A neutral O vacancy (site 4 of 4) in CaMg2Ti2O7 in Imm2 (24-atom cell) was studied in r2SCAN, where its total magnetic moment per cell equals 2 μ_B and its highest spin moment of any atom equals 0.513 μ_B.
Within rVV10, a neutral Se antisite on the Mo site (next to 6 S) in Mo₃SnS₅Se₃ in P3m1, No. 156 (36-atom cell) (remark: doubtful) is found to have a total magnetic moment per cell of 0.228 μ_B and a highest spin moment of any atom of 0.084 μ_B.
Within WC, substitutional Si on the O site in rock-salt BaO in Fm3̄m, No. 225 (12.5% Si) is found to have a total magnetic moment per cell of 2 μ_B and a highest spin moment of any atom of 0.872 μ_B.
Within PBEsol, a neutral vacancy on the Al sublattice (site 3 of 3) in Ga₂Al₃As₄Sb in Imm2, No. 44 (30-atom cell) (remark: doubtful) is found to have a total magnetic moment per cell of 0.211 μ_B and a highest spin moment of any atom of 0.031 μ_B.
A neutral vacancy on the Sr sublattice (site 2 of 2) in strontium hafnium cobalt oxide Sr₄HfCoO₈ in Cmmm, No. 65 (28-atom cell) was studied in r2SCAN+rVV10, where its total magnetic moment per cell equals 4 μ_B and its highest spin moment of any atom equals 1.339 μ_B.
Within LDA, a neutral P self-interstitial in sodium calcium aluminum phosphide Na₃Ca₃AlP₄ in P6₃mc, No. 186 (44-atom cell) (remark: doubtful: the moment doesn't fit the electron count, so bands are partly filled on this k-mesh) is found to have a total magnetic moment per cell of 0.794 μ_B and a highest spin moment of any atom of 0.395 μ_B.
Substitutional Se on the Br site (6-fold site) in bromide of Millon's base (Hg₂NBr) (1 in 8) was studied in WC, where its total magnetic moment per cell equals 1 μ_B and its highest spin moment of any atom equals 0.905 μ_B.
Within optB86b-vdW, substitutional Hf on the Cu site in wurtzite-stannite MgCu₂SiS₄ (1 in 8) is found to have a total magnetic moment per cell of 0.997 μ_B.
Within LDA, Ge substituting for Mo in alpha-MoO3 in Pnma (25% Ge) is found to have a total magnetic moment per cell of 2 μ_B and a highest spin moment of any atom of 0.814 μ_B.
Within rVV10, substitutional Fe on the W site in tungsten molybdenum selenide WMoSe₄ in P6̄m2, No. 187 (1 in 4) is found to have a total magnetic moment per cell of 2 μ_B and a highest spin moment of any atom of 1.981 μ_B.
Within r2SCAN+rVV10, Sb substituting for Cd (site 2 of 2) in Mg3Cd3Zn2Se8 in P-4 (1 in 6) (remark: doubtful: the moment doesn't fit the electron count, so bands are partly filled on this k-mesh) is found to have a total magnetic moment per cell of 0.704 μ_B and a highest spin moment of any atom of 0.252 μ_B.
Within vdW-DF2, a neutral Cl vacancy in Li2HOCl in P4mm (40-atom cell) is found to have a total magnetic moment per cell of 1 μ_B and a highest spin moment of any atom of 0.127 μ_B.
A neutral vacancy on the Ni sublattice (next to 8 Ni and 4 Sn) in Ni-In-Sn compound Ni₆InSn in P4/mmm, No. 123 (32-atom cell) was studied in PBEsol (remark: doubtful), where its total magnetic moment per cell equals 2.043 μ_B.
Within r2SCAN+rVV10, substitutional Fe on the Al site in orthorhombic perovskite ScAlO₃ (1 in 8) is found to have a total magnetic moment per cell of 5 μ_B and a highest spin moment of any atom of 4.101 μ_B.
Within r2SCAN+rVV10, substitutional Co on the Mo site in scheelite-type BaMoO₄ in I4₁/a, No. 88 (1 in 4) is found to have a total magnetic moment per cell of 3 μ_B and a highest spin moment of any atom of 1.690 μ_B.
A neutral vanadium antisite on the Te site in vanadium telluride V₂Te₃ in R3̄c, No. 167 (30-atom cell) was studied in HISS, where its total magnetic moment per cell equals 1.847 μ_B and its highest spin moment of any atom equals 2.521 μ_B.
Be substituting for Sn in ilmenite CdSnO3 in R-3 (1 in 8) was studied in PBEsol, where its total magnetic moment per cell equals 2 μ_B and its highest spin moment of any atom equals 0.329 μ_B.
Within vdW-DF2, substitutional Ge on the In site in indium aluminum antimonide InAl₅Sb₆ in P3m1, No. 156 (1 in 4) (remark: doubtful: the moment doesn't fit the electron count, so bands are partly filled on this k-mesh) is found to have a total magnetic moment per cell of 0.555 μ_B and a highest spin moment of any atom of 0.060 μ_B.
A neutral vacancy on the Zn sublattice (site 1 of 2) in magnesium zinc oxide MgZnO₂ in C222, No. 21 (24-atom cell) was studied in PBEsol+SOC, where its total magnetic moment per cell equals 1.999 μ_B, its highest spin moment of any atom equals 0.386 μ_B and its magnitude of the largest atomic orbital magnetic moment equals 0.002 μ_B.
Within HSE06, Co in Fm3̄m, No. 225 is found to have a total magnetic moment per cell of 50.86 μ_B and a highest spin moment of any atom of 1.989 μ_B. In experiments on Co (cubic close-packed (fcc), nanocrystalline, Fm-3m), the ordered moment is 1.8 μB (film, 21.6 nm, for Co, 300 K, SQUID magnetometry).
Te substituting for I (3-fold site) in Cs2Li3I5 in C2/m (6.67% Te) was studied in EV93, where its total magnetic moment per cell equals 1 μ_B and its highest spin moment of any atom equals 0.444 μ_B.
Within PBEsol+SOC, Y substituting for Ti in ilmenite NiTiO3 in R-3 (1 in 8) (remark: not the ground state) is found to have a total magnetic moment per cell of 14.99 μ_B, a highest spin moment of any atom of 1.486 μ_B and a magnitude of the largest atomic orbital magnetic moment of 0.144 μ_B.
A neutral vacancy on the F sublattice (site 1 of 5) in sodium hafnium vanadium fluoride NaHf₂VF₁₁ in C2/m, No. 12 (30-atom cell) was studied in WC, where its total magnetic moment per cell equals 7 μ_B and its highest spin moment of any atom equals 2.748 μ_B.
Substitutional Hf on the Lu site in yttrium lutetium tantalum oxide YLu₂TaO₇ in Cmcm, No. 63 (1 in 8) was studied in WC, where its total magnetic moment per cell equals 1 μ_B and its highest spin moment of any atom equals 0.281 μ_B.
Within r2SCAN+rVV10, substitutional Bi on the Pb site in sodium cadmium lead oxide Na₂CdPbO₄ in P2/m, No. 10 (1 in 4) is found to have a total magnetic moment per cell of 0.944 μ_B and a highest spin moment of any atom of 0.182 μ_B.
Substitutional Ag on the Mg site (4-fold site) in Mg₃BN₃ in P4/mmm, No. 123 (1 in 24) was studied in PBEsol (remark: doubtful: the moment doesn't fit the electron count, so bands are partly filled on this k-mesh), where its total magnetic moment per cell equals 0.778 μ_B and its highest spin moment of any atom equals 0.207 μ_B.
Substitutional In on the Cd site in magnesium cadmium iodide MgCdI₄ in R3̄m, No. 166 (1 in 4) was studied in r2SCAN+rVV10 (remark: doubtful: the moment doesn't fit the electron count, so bands are partly filled on this k-mesh), where its total magnetic moment per cell equals 0.571 μ_B and its highest spin moment of any atom equals 0.186 μ_B.
Al substituting for Si (site 2 of 2) in LuSi2NbO8 in I-4 (1 in 8) was studied in r2SCAN+D3(BJ), where its total magnetic moment per cell equals 0.992 μ_B and its highest spin moment of any atom equals 0.078 μ_B.
Within optB86b-vdW, substitutional As on the O site (next to 2 Ca and 4 Sr) in strontium calcium oxide Sr₃CaO₄ in Pm3̄m, No. 221 (1 in 16) is found to have a total magnetic moment per cell of 0.997 μ_B and a highest spin moment of any atom of 0.326 μ_B.
A neutral vacancy on the Li sublattice in cesium lithium arsenide Cs₃Li₃As₂ in R3̄m, No. 166 (32-atom cell) was studied in PBEsol, where its total magnetic moment per cell equals 1 μ_B and its highest spin moment of any atom equals 0.170 μ_B.
Within MS0, substitutional Sb on the Te site (4-fold site) in K₆InTe₄Cl in P6₃mc, No. 186 (1 in 8) is found to have a total magnetic moment per cell of 1 μ_B and a highest spin moment of any atom of 0.270 μ_B.
Within r2SCAN, substitutional Cl on the O site (6-fold site) in barium strontium niobium oxide Ba₃SrNb₂O₉ in P3̄m1, No. 164 (1 in 18) (remark: doubtful: the moment doesn't fit the electron count, so bands are partly filled on this k-mesh) is found to have a total magnetic moment per cell of 0.751 μ_B and a highest spin moment of any atom of 0.127 μ_B.